## InNaO₄Si (space group I4̄)
SevenNet-l3i5+D3(BJ) (machine-learned potential) results
bulk modulus: 48 GPa

## Al₂GaInN₄ (space group P4̄2m), +0.8% (110) biaxial strain
TASK results
theoretical lowest direct band-gap energy E_dir: 2.928 eV

## AgH₂K (space group R3m)
r2SCAN+D4 results
softest optical mode frequency at q = 0 (negative if unstable): -497.5 1/cm
direction-averaged optical dielectric constant: 5.234
direction-averaged n(0): 2.288

## InLaY₂ (space group P4/mmm)
DFT (LDA) results
heat of formation: -0.30 eV per atom

## Al₂B₂GaN₅ (space group I4̄m2)
DFT (r2SCAN) results
average volume per atom: 8.7 A^3/atom

## SrAuCuGe2 (space group I-4m2), +2.25% biaxial strain in the (001) plane
DFT (LDA) results
theoretical energy band gap: 0.00 eV

## InMg₂PtSr (space group I4mm)
hybrid DFT (HSE06) results
theoretical energy band gap: 0.00 eV

## In₂NiPd (space group P4/mmm)
DFT (r2SCAN) results
lattice parameter a: 3.162 Å
lattice parameter c: 6.511 Å
mass density: 10.07 g/cm3
mean nearest-neighbour distance: 2.739 Å

## LaZnPO (space group R-3m)
DFT (LDA) results
theoretical lowest direct band-gap energy E_dir: 1.030 eV
experiment: LaZnPO (P4/nmm): band gap 1.5 eV (approximate)

## RaSSrTe (space group R3m), +1% strain applied along the [0001] axis
hybrid DFT (HSE06) results
theoretical energy band gap: 2.48 eV

## CdSe₃TeZn₃ (space group P3m1)
WC results
orientationally averaged effective hole mass (harmonic average): 0.192 m_e

## L12 FePt₃ (space group Pm3̄m), -1.5% strain applied along the [110] axis
MACE-MPA-0 (machine-learned potential) results
remark: not the ground state
softest optical mode frequency at q = 0 (negative if unstable): 114.8 1/cm

## Ti3Au (space group P4/mmm)
hybrid DFT (HSE06) results
DOS within ~0.2 eV of E_F: 0.560 states/eV per atom
Fermi velocity averaged over the Fermi surface: 2.933 10⁵ m/s

## β-MnNi, -1.6% strain applied along the [110] axis
hybrid DFT (HSE06) results
average volume per atom: 12.9 A^3/atom
experiment: unstrained MnNi (Pm-3m): volume 13.23 Å³/atom (diffraction)

## F₃RbTa (space group Pm3̄m), -2.25% (001) biaxial strain, out-of-plane dimension fixed
PET-OMAD-S (machine-learned potential) results
ΔE vs. the undeformed cell: 9.475 meV per atom
mean in-plane stress σ_∥ (positive = tensile): -5.025 GPa

## BeCl₃Rb (space group Cmc2₁), +0.8% strain applied along the [001] axis
DFT-PBEsol results
average volume per atom: 27.0 A^3/atom

## MgO₈S₂Sr (space group R3̄), +3% (0001) biaxial strain
DFT (LDA) results
theoretical lowest direct band-gap energy E_dir: 5.819 eV

## Zr6WPt (space group I4/mmm), at 4.5 GPa
optPBE-vdW results
DOS within ~0.2 eV of E_F: 1.106 states/eV per atom

## TiFe2Al (space group Fm-3m)
PET-OMat-S (machine-learned potential) results
heat of formation: -0.45 eV per atom

## K2Sn2PSb (space group P3m1)
MS2 results
remark: doubtful: the gap is so narrow that the bands may be inverted
CBM effective mass: 0.14 m_e

## Li3NbO4 (space group I4/mmm), +1.5% biaxial strain in the (110) plane, other dimensions held
DFT (LDA) results
ΔE vs. the undeformed cell: 2.813 meV per atom
mean in-plane stress σ_∥ (positive = tensile): 4.353 GPa

## CN₄TaV₄ (space group P3m1)
SevenNet-0 (machine-learned potential) results
remark: without LO-TO splitting
highest optical phonon frequency at Γ: 612 1/cm

## CsKLi₂Te₄Zr (space group P2)
hybrid DFT (HSE06) results
remark: doubtful
CBM effective mass: 1.08 m_e

## GeTiW (space group P4/nmm)
hybrid DFT (HSE06) results
softest optical mode frequency at q = 0 (negative if unstable): 39.94 1/cm

## Ti4C2AsP (space group P-6m2), on the lattice of Ti4C2SbP
AM05 results
DOS within ~0.2 eV of E_F: 0.625 states/eV per atom

## NbReSSe₃ (space group P3m1)
rVV10 results
remark: without LO-TO splitting
highest optical phonon frequency at Γ: 356 1/cm

## CaGe₄O₉ (space group C2), +1% (010) biaxial strain, out-of-plane dimension fixed
DFT (r2SCAN) results
remark: without LO-TO splitting
highest optical phonon frequency at Γ: 888 1/cm

## PtScZn₂ (space group Fm3̄m)
r2SCAN+SOC results
DOS within ~0.2 eV of E_F: 0.326 states/eV per atom
Fermi velocity averaged over the Fermi surface: 6.632 10⁵ m/s

## PbPdTi₆ (space group Pm3̄)
LAK results
remark: doubtful: the average over energy may be far from the value at the Fermi level itself, and can even change the other way
DOS within ~0.2 eV of E_F: 0.885 states/eV per atom

## CeOsSi3 (space group I4mm)
optPBE-vdW results
remark: without LO-TO splitting
highest optical phonon frequency at Γ: 402 1/cm

## Pt₂Se₆Ti (space group P3̄m1), under 6 GPa
rVV10 results
softest optical mode frequency at q = 0 (negative if unstable): 39.94 1/cm

## HfMgSc (space group P4/nmm)
MACE-MPA-0 (machine-learned potential) results
heat of formation: -0.02 eV per atom